Computed values

crystal, space group, case, method, result, experimental value
potassium tetrachloropalladate(II), P4/mmm, "+1.5% biaxial strain in (001), no Poisson relaxation", rev-vdW-DF2, lowest optical phonon at the zone centre (negative if imaginary) 78.92 cm⁻¹, -
TiSn3O8, Immm, under uniaxial strain of -1.5% in the [100] direction, DFT-PBE, lowest optical phonon at the zone centre (negative if imaginary) 98.70 cm⁻¹, -
ordered Sn0.25Ge0.375Si0.375, Pm, -, PET-OMAD-S (machine-learned potential), lowest optical phonon at the zone centre (negative if imaginary) 32.72 cm⁻¹, -
Sn2GeSe6, P-31m, biaxially strained by -1.2% in the (0001) plane, r2SCAN+D3(BJ), lowest optical phonon at the zone centre (negative if imaginary) 57.88 cm⁻¹, -
ordered Sn0.5Ge0.5O2, Cmmm, biaxially strained by +1% in the (001) plane, PET-MAD-S 1.6 (machine-learned potential), lowest optical phonon at the zone centre (negative if imaginary) 140.0 cm⁻¹, -
Pb6SSe3Te2, P3m1, -, MACE-MPA-0 (machine-learned potential), lowest optical phonon at the zone centre (negative if imaginary) 18.92 cm⁻¹, -
AgAu2In, F-43m, -, SevenNet-0 (machine-learned potential), lowest optical phonon at the zone centre (negative if imaginary) 58.21 cm⁻¹, -
MoSe2, -, sheet, Stillinger-Weber (force field), lowest optical phonon at the zone centre (negative if imaginary) 166.6 cm⁻¹, -
alpha-lithium gallate, -, under uniaxial strain of -0.5% in the [0001] direction, PET-OMat-S (machine-learned potential), lowest optical phonon at the zone centre (negative if imaginary) 183.5 cm⁻¹, -
Hf2Ti5N7, Immm, -, PET-OMAD-S (machine-learned potential), lowest optical phonon at the zone centre (negative if imaginary) 103.6 cm⁻¹, -
ordered MgSn0.5Si0.5N2, I-4, "+1.5% strain along the [100] axis, no transverse cell relaxation", DFT (LDA), lowest optical phonon at the zone centre (negative if imaginary) 229.8 cm⁻¹, -
rutile titanium dioxide, -, biaxially strained by +2.4% in the (001) plane, DFT-PBEsol, lowest optical phonon at the zone centre (negative if imaginary) -83.35 cm⁻¹; mean electronic relative permittivity 7.812; long-wavelength refractive index (mean over directions) 2.795, "unstrained TiO2 (P42/mnm): electronic permittivity 6.34 (average over crystal directions); unstrained TiO2 (rutile, P42/mnm): refractive index 2.9 (larger of the two principal indices)"